monoclinic VCsAs2O7 [C2] was studied in r²SCAN, where its volume equals 18.6 Å³ per atom. Within PET-OMat-S (machine-learned potential), trigonal Bi2PrZn3 [P-3m1] is found to have a volume of 24.3 Å³ per atom. rorisite (CaFCl) [P4/nmm] (biaxially strained by +1.2% in the (001) plane) was studied in PET-OMAD-S (machine-learned potential), where its volume equals 16.8 Å³ per atom. Experimentally, unstrained CaFCl (P4/nmm) has a volume of 17.23 Å³/atom (diffraction). Within GGA-PBEsol, Ca2MgAg4Cd3 [P-4m2] is found to have a volume of 22.4 Å³ per atom. trigonal Sn2HfS6 [P-31m] was studied in MACE-MPA-0+D3(BJ) (machine-learned potential), where its volume equals 22.3 Å³ per atom. trigonal SnPb5S5Te [P3m1] was studied in r²SCAN, where its volume equals 29.0 Å³ per atom. Within OFR2, alpha-chromium metal (biaxially strained by +0.5% in the (001) plane) is found to have a volume of 11.1 Å³ per atom. As measured, unstrained Cr (Im-3m) has a volume of 11.99 Å³/atom (diffraction). Within r2SCAN+SOC, hexagonal Ga4NbZr [P6/mmm] is found to have a volume of 16.7 Å³ per atom.